Pb4CdTeSe4 in No. 87; HSE06; calculated VBM–CBM gap 0.9 eV
Zr2MoWGe4Si4 in No. 21; PBEsol; electronic density of states near the Fermi level (within about 0.4 eV) 0.339 states/eV per atom; GH 97.63 GPa; VRH-averaged elastic modulus E 241.1 GPa; ν (Hill average) 0.235; longitudinal wave velocity of the polycrystalline aggregate 6.035 km s⁻¹; transverse acoustic velocity vT in polycrystalline form 3.553 km s⁻¹
ilmenite MgTiO3, (11-20) biaxial strain, ε = +2%; PBEsol; static dielectric constant ε0 20 [observed: unstrained MgTiO3 (R-3): static permittivity 17 (ceramic, at 1 MHz)]
Y2S2Te in No. 164; PBEsol; elastic Debye temperature θD 258.9 K
ordered PbGe0.25Sn0.75 in No. 38, (010) biaxial strain, ε = -2.4%; r²SCAN; a-axis lattice constant 4.589 Å; unit-cell edge length b 9.504 Å; c-axis lattice parameter 13.13 Å; D_calc 7.290 g/cm^3; avg. NN distance rNN 2.798 Å; shortest Pb–neighbor distance in the first coordination shell 2.772 Å
Sn6SiO8 in No. 216, +1.12% shear, axes [110] and [001]; r²SCAN; energy relative to the unstrained structure -6.304 meV/atom; shearing stress (τ) 0.198 GPa
titanite-type CaGe2O5 in No. 15, -3% [010] uniaxial strain, lateral dimensions fixed; PBEsol; calculated VBM–CBM gap 3.0 eV
CaCdZn3Se5 in No. 44; MACE-MPA-0 (machine-learned potential); heat of formation -0.9 eV atom⁻¹
Ni3Al2Bi in No. 187; SevenNet-0 (machine-learned potential); GH 35.11 GPa; VRH-averaged elastic modulus E 95.33 GPa; c11 166.8 GPa; c12 96.27 GPa; c13 68.48 GPa; c33 204.2 GPa
Zr3GeO8 in No. 215; PET-OMat-S+D3(BJ) (machine-learned potential) (remark: without LO-TO splitting); highest-frequency Γ mode without LO–TO splitting 723 cm-1
CdZnSeTe in No. 25, (001) biaxial strain, ε = +3%; LDA; calculated smallest direct gap 0.353 eV
delafossite CuAlO2 in R-3m, +1% uniaxial strain along [0001]; GLLB-SC; calculated VBM–CBM gap 3.2 eV
CsKOsO4 in No. 82; HISS+SOC; c33 19.46 GPa; c44 2.54 GPa; ν (Hill average) 0.378; longitudinal wave velocity of the polycrystalline aggregate 2.347 km s⁻¹; transverse acoustic velocity vT in polycrystalline form 1.039 km s⁻¹; elastic Debye temperature θD 117.8 K
ordered Cd0.25Hg0.75Se in No. 160, at a pressure of 0.5 GPa; Stillinger-Weber (force field) (remark: without LO-TO splitting); highest-frequency Γ mode without LO–TO splitting 250 cm-1
ordered Ga0.4Al0.6Sb in No. 119; r²SCAN+SOC; heat of formation -0.3 eV atom⁻¹
Ba2TlInSb2 in No. 8; PBEsol; volume per atom 37 Å³ per atom
MgScGa2 in No. 123; MS-B86bl; electronic density of states near the Fermi level (within about 0.2 eV) 0.327 states/eV per atom
Fr2AsOCl4F in No. 107, uniaxial strain ε = -1.6% along [001]; MN15-L; calculated VBM–CBM gap 2.5 eV
MgLaNS in P4/mmm; r²SCANh; calculated smallest direct gap 1.285 eV
Cs5CuO2Te in No. 123, at a pressure of 0.5 GPa; MACE-MPA-0 (machine-learned potential); volume per atom 38 Å³ per atom
Sr2CrNbO6 in C2/m, at 2 GPa; MACE-MPA-0 (machine-learned potential) (remark: not the ground state; without LO-TO splitting); highest-frequency Γ mode without LO–TO splitting 803 cm-1
Ti3Co in No. 71, +3% shear, axes [100] and [001]; r²SCAN; avg. NN distance rNN 2.524 Å; shortest Ti–neighbor distance in the first coordination shell 2.476 Å; longest Ti–X distance (X = first-shell neighbor) 3.250 Å
rutile MoO2 in No. 136; MACE-MPA-0 (machine-learned potential) (remark: without LO-TO splitting); highest-frequency Γ mode without LO–TO splitting 601 cm-1 [observed: MoO2 (monoclinic, P21/c): highest zone-centre phonon 740 cm⁻¹ (film, Raman spectroscopy)]
CdZnSnSe4 in No. 82, (001) biaxial strain, ε = +1%; PET-MAD-S 1.6 (machine-learned potential); energy relative to the unstrained structure 0.738 meV/atom; mean biaxial stress (tension positive) 0.423 GPa
beta-Be3N2; r²SCAN; lowest zone-center optical phonon frequency (negative if imaginary) 246.9 cm-1; c-axis component of the lattice thermal conductivity tensor at 300 K 26.67 W/mK
ZrRhBi in F-43m, -2% biaxial strain in the (001) plane; r²SCAN; static dielectric constant ε0 23
SiN2 in No. 205, (001) biaxial strain, ε = -2.4%; PBEsol; energy relative to the unstrained structure 23.73 meV/atom; mean biaxial stress (tension positive) -22.91 GPa
BaSc2S2Se2 in No. 66; r²SCAN; mh* (harmonic average over directions) 1.523 m₀
Ga2S3 in No. 44; PBEsol; volume per atom 21 Å³ per atom [observed: Ga2S3 (Cc): volume 21.34 Å³/atom (294 K, diffraction)]
ordered W0.5Mo0.5S2 in No. 38; optB88-vdW; volume per atom 19 Å³ per atom
LaAu2ZnSn in No. 22; optB88-vdW; calculated VBM–CBM gap 0.0 eV
alpha-GaN, +4.5% shear, axes [1-100] and [11-20]; LAK; energy relative to the unstrained structure 9.492 meV/atom; shearing stress (τ) 5.563 GPa